LDA gives LuPdSb in #216 (constrained to the LuNiSb lattice) (remark: without LO-TO splitting) a top zone-centre optical mode of 217 cm-1.
PBEsol gives AlBAs₂ in #160 (remark: without LO-TO splitting) a top zone-centre optical mode of 631 cm-1.
PBEsol gives TiAl₂ in #63 (remark: without LO-TO splitting) a top zone-centre optical mode of 345 cm-1.
PBEsol gives MoZrTiN₃ in #107 (remark: without LO-TO splitting) a top zone-centre optical mode of 616 cm-1.
PBEsol gives LaMgBN in #129 (remark: without LO-TO splitting) a top zone-centre optical mode of 1072 cm-1.
PET-OMat-S (machine-learned potential) gives BeZnS2 in P-4m2 (remark: without LO-TO splitting) a top zone-centre optical mode of 551 cm-1.
PBEsol predicts that Mo₂SbP in #187 (remark: without LO-TO splitting) has a top zone-centre optical mode of 409 cm-1.
LDA gives SnSi5 in I-4m2 (remark: without LO-TO splitting) a top zone-centre optical mode of 479 cm-1.
When unstrained ZnSe (zincblende, F-43m) is measured, the highest zone-centre phonon is 207 cm⁻¹ (Raman scattering). Stillinger-Weber (force field) predicts that zinc-blende ZnSe in F-43m (+2% biaxial strain in the (111) plane, other dimensions held) (remark: without LO-TO splitting) has a top zone-centre optical mode of 326 cm-1.
LDA predicts that fluorite-type CoSi₂ in #225 (+2% [110] uniaxial strain) (remark: without LO-TO splitting) has a top zone-centre optical mode of 355 cm-1.
In experiments on unstrained Mg (hcp, P63/mmc), the highest zone-centre phonon is 7.23 THz, or 241 cm⁻¹ (290 K, Γ3+ mode, from force-constant fit to measured phonon data). r2SCAN predicts that alpha-Mg (+0.5% (0001) biaxial strain) (remark: without LO-TO splitting) has a top zone-centre optical mode of 263 cm-1.
PBE+rVV10L gives hcp Os (remark: without LO-TO splitting) a top zone-centre optical mode of 216 cm-1.
GFN1-xTB (tight binding) predicts that Ti₃NbN₄ in #123 (remark: without LO-TO splitting) has a top zone-centre optical mode of 460 cm-1.
MACE-MPA-0 (machine-learned potential) predicts that TiMoZrC in #186 (remark: without LO-TO splitting) has a top zone-centre optical mode of 498 cm-1.
When unstrained AlAs (zinc blende, F-43m) is measured, the highest zone-centre phonon is 363 cm⁻¹ (Raman). PBEsol gives zinc blende AlAs (-2.4% [110] uniaxial strain) (remark: without LO-TO splitting) a top zone-centre optical mode of 361 cm-1.
LDA gives chalcopyrite LiGaSe₂ (remark: without LO-TO splitting) a top zone-centre optical mode of 365 cm-1.
r2SCAN predicts that HfNbC2 in R-3m (on the lattice of HfZrC2) (remark: without LO-TO splitting) has a top zone-centre optical mode of 635 cm-1.
Measurements on unstrained GeTe (rhombohedral, R3m) find a highest zone-centre phonon of 140 cm⁻¹ (A1 mode, Raman). PET-OMAD-S (machine-learned potential) predicts that rhombohedral GeTe (-1% (0001) biaxial strain) (remark: without LO-TO splitting) has a top zone-centre optical mode of 112 cm-1.
EAM (force field) gives PtCu2Al in Fm-3m (remark: without LO-TO splitting) a top zone-centre optical mode of 295 cm-1.
LDA gives antifluorite Rb₂S (remark: without LO-TO splitting) a top zone-centre optical mode of 161 cm-1.
r2SCAN gives NaZnGe in #129 (remark: without LO-TO splitting) a top zone-centre optical mode of 195 cm-1.
Measurements on unstrained SrF2 (fluorite, Fm-3m) find a highest zone-centre phonon of 383 cm⁻¹ (300 K). LDA gives cubic SrF₂ (-2.4% (001) biaxial strain, out-of-plane dimension fixed) (remark: without LO-TO splitting) a top zone-centre optical mode of 337 cm-1.
PBEsol predicts that LaScO₃ in #187 (remark: without LO-TO splitting) has a top zone-centre optical mode of 649 cm-1.
PBEsol predicts that L12 Ag₃In (-1% (001) biaxial strain) (remark: without LO-TO splitting) has a top zone-centre optical mode of 158 cm-1.
PET-OMAD-S (machine-learned potential) predicts that Heusler HfPd₂In (remark: without LO-TO splitting) has a top zone-centre optical mode of 155 cm-1.
PBEsol predicts that HfTaC in #156 (remark: without LO-TO splitting) has a top zone-centre optical mode of 615 cm-1.
PBEsol predicts that full-Heusler HfNi₂Sn (remark: without LO-TO splitting) has a top zone-centre optical mode of 178 cm-1.
PET-MAD-S 1.6 (machine-learned potential) predicts that Ti₂MoCN₂ in #139 (remark: without LO-TO splitting) has a top zone-centre optical mode of 582 cm-1.
PET-OMat-S (machine-learned potential) predicts that PtNiSi4 in R-3m (remark: without LO-TO splitting) has a top zone-centre optical mode of 361 cm-1.
PBEsol gives hexagonal NiSe (remark: without LO-TO splitting) a top zone-centre optical mode of 233 cm-1.
PBEsol predicts that B1 HfN (+3% [001] uniaxial strain) (remark: without LO-TO splitting) has a top zone-centre optical mode of 513 cm-1.
r2SCAN gives LaRuGa in P4/nmm (remark: without LO-TO splitting) a top zone-centre optical mode of 229 cm-1.